First-principles data

[r2SCAN meta-GGA] RuGaO4 (space group P21/c, no. 14): density of states within about 0.4 eV of the Fermi energy = 0.285 states/eV per atom, spin polarization near EF = 20.06 %, maximum spin magnetic moment on a single atom = 1.810 μ_B
[PET-MAD-S 1.6+D3(BJ) (machine-learned potential)] C2H4N4 (space group Cc): V/N = 9.6 Å^3/atom; vs measured: volume = 10.35 Å³/atom (296 K, diffraction)
[HSE06 hybrid DFT] Ir2Ni (space group P-3m1, no. 164), -0.75% equibiaxial strain in (11-20): calculated band-gap energy = 0.00 eV
[r2SCAN+rVV10] Mo4Te5S3 (space group Cm, no. 8), under +3% shear between [001] and [010]: average nearest-neighbor distance ⟨dNN⟩ = 2.529 angstrom, min. Te–1NN distance = 2.687 angstrom, longest Te–neighbour distance in the first coordination sphere = 2.748 angstrom